First-principles data

GFN1-xTB (tight binding) run on BN (boron nitride), 2D sheet, biaxial strain ε∥ = -1% (remark: without LO-TO splitting) finished: highest-frequency Γ mode without LO–TO splitting = 1315 1/cm
SevenNet-l3i5 (machine-learned potential) run on ordered Sn0.25Ge0.75 (space group P-4m2) finished: Hill-averaged shear modulus GH = 18.68 GPa, E_VRH = 50.40 GPa, elastic stiffness c11 = 81.78 GPa, elastic stiffness c12 = 42.36 GPa, elastic stiffness c13 = 43.94 GPa, elastic stiffness c33 = 76.68 GPa
GW (G0W0@PBE) run on B3NP2 (space group Imm2), biaxially strained by +3% in the (100) plane finished: calculated band gap = 1.4 eV
PBE run on cubic perovskite cesium calcium fluoride (space group Pm-3m), shear strain of +3.38% between the [110] and [001] directions (remark: without LO-TO splitting) finished: highest-frequency Γ mode without LO–TO splitting = 327 1/cm
PBE run on InGaO3 (space group Cm), +1.5% biaxial strain in the (100) plane finished: longest Ga bond length in the first coordination shell = 2.147 Å, strain perpendicular to the (100) plane = -2.368 %
PBE run on Fe3CoNi2 (space group C2/m), +2% uniaxial deformation along [001] finished: mean density of states in a window of roughly ±0.2 eV centred on EF = 0.904 states/eV per atom, DOS spin polarization near EF = -60.64 %, maximum local spin moment = 2.631 Bohr magnetons, E(ε) − E(0) = 2.818 meV per atom, σ (uniaxial, tension positive) = 3.688 GPa
PBEsol run on InCuGa2O4 (space group P-6m2), biaxially strained by +1.6% in the (10-10) plane finished: c = 12.45 Å, density = 6.561 g/cm3, avg. NN distance rNN = 1.983 Å, distance from oxygen to the closest atom in its first coordination shell = 1.864 Å, longest O bond length in the first coordination shell = 2.302 Å, strain perpendicular to the (10-10) plane = -1.000 %
HSE06 run on Ga5Al3P4As4 (space group P1), cell parameters taken from In5Al3P4As4 finished: calculated band gap = 1.3 eV
r²SCAN run on Ag2CoSnO4 (space group C2/m), in the ferromagnetic phase finished: maximum local spin moment = 2.684 Bohr magnetons
PBEsol run on Sn2CO6 (space group C2) finished: formation enthalpy = -1.3 eV atom⁻¹
LDA run on Nb6AlBi (space group Pm-3) finished: formation enthalpy = -0.1 eV atom⁻¹
PBEsol run on RuCo3 (space group R-3m), -3% biaxial strain in the (0001) plane finished: calculated band gap = 0.0 eV
PBEsol run on ordered In0.5Ga0.5As (space group P3m1), biaxially strained by +1.5% in the (11-20) plane finished: E(ε) − E(0) = 4.073 meV per atom, mean in-plane stress (negative in compression) = 1.778 GPa
PBE run on Ti2NiSi6 (space group Immm) finished: formation enthalpy = -0.3 eV atom⁻¹
r²SCAN run on hexagonal close-packed rhenium finished: mean density of states in a window of roughly ±0.2 eV centred on EF = 0.801 states/eV per atom, Fermi velocity averaged over the Fermi surface = 5.748 10⁵ m/s
PET-OMAD-S (machine-learned potential) run on WN (tungsten mononitride) (space group P63mc) finished: volume per atom = 12 Å³/atom; vs experiment: WN (P-6m2): volume 10.23 Å³/atom (diffraction)